{"compound": "Ba2IrO4", "space_group": "I4/mmm", "system": "+2% biaxial strain in the (001) plane", "method": "PET-OMat-S (machine-learned potential)", "V/N [Å³ per atom]": 16.3}
{"compound": "Zr3C", "space_group": "#182", "method": "MS1", "V/N [Å³ per atom]": 19.1}
{"compound": "SrAg2Pb2", "space_group": "#129", "method": "HSEsol", "V/N [Å³ per atom]": 26.8}
{"compound": "CaOF", "space_group": "C2/m", "system": "+1.2% biaxial strain in the (001) plane", "method": "r²SCAN+rVV10", "V/N [Å³ per atom]": 13.1}
{"compound": "Ba2AgAuIn", "space_group": "#44", "system": "+1.2% uniaxial strain along [010]", "method": "PET-MAD-S 1.6 (machine-learned potential)", "V/N [Å³ per atom]": 31.3}
{"compound": "CdClI", "space_group": "C2/m", "method": "r²SCAN+rVV10", "V/N [Å³ per atom]": 30.5}
{"compound": "rutile tin dioxide", "space_group": "#136", "system": "-1.5% biaxial strain in the (100) plane", "method": "DFT-r2SCAN", "V/N [Å³ per atom]": 12.0, "experiment": "unstrained SnO2 (P42/mnm): volume 11.92 Å³/atom (diffraction)"}
{"compound": "Pd2BiTe", "space_group": "#187", "system": "+2.4% uniaxial strain along [1-100]", "method": "MACE-MPA-0 (machine-learned potential)", "V/N [Å³ per atom]": 22.8}
{"compound": "La4Pb2O", "space_group": "I4/mmm", "system": "-3.6% uniaxial strain along [100]", "method": "DFT-PBEsol", "V/N [Å³ per atom]": 28.9}
{"compound": "K2TaNbO6", "space_group": "#160", "method": "MACE-MPA-0 (machine-learned potential)", "V/N [Å³ per atom]": 13.4}
{"compound": "K2PbMnV2O8", "space_group": "P-3m1", "method": "DFT-r2SCAN", "V/N [Å³ per atom]": 14.3}
{"compound": "Hg3SnSe2Br6", "space_group": "#12", "method": "DFT-HSE06", "V/N [Å³ per atom]": 33.3}
{"compound": "SrMnIn3", "space_group": "#221", "system": "-1% uniaxial strain along [001]", "method": "DFT-PBEsol", "V/N [Å³ per atom]": 25.5}
{"compound": "Ce2HfO6", "space_group": "#164", "system": "-1% uniaxial strain along [0001]", "method": "DFT-PBEsol", "V/N [Å³ per atom]": 12.3}
{"compound": "RbLiH2Br2Cl2", "space_group": "#5", "system": "-1.2% uniaxial strain along [010]", "method": "DFT-r2SCAN", "V/N [Å³ per atom]": 25.3}
{"compound": "Nb3Zr2W3", "space_group": "Immm", "method": "DFT-r2SCAN", "V/N [Å³ per atom]": 18.1}